DFT results

According to GFN1-xTB (tight binding), lonsdaleite elemental silicon has an elastic constant C44 of 34.70 GPa, a Poisson's ratio (Hill average) of 0.272, a longitudinal speed of sound in a polycrystal of 8.208 km/s, a transverse speed of sound in a polycrystal of 4.597 km/s and an elastic Debye temperature of 543.4 K. In the lab, Si (Fd-3m) shows a Poisson's ratio of 0.223 (isotropic average of measured elastic constants), a longitudinal speed of sound of 9 km/s (anisotropic) and a transverse speed of sound of 5.84 km/s (approximate, anisotropic). In the lab, Si (diamond, Fd-3m) shows a Debye temperature of 650 K (0 K).
According to PET-OMat-S (machine-learned potential), InMo₇ [Im-3m] has a volume of 16.3 Å³ per atom.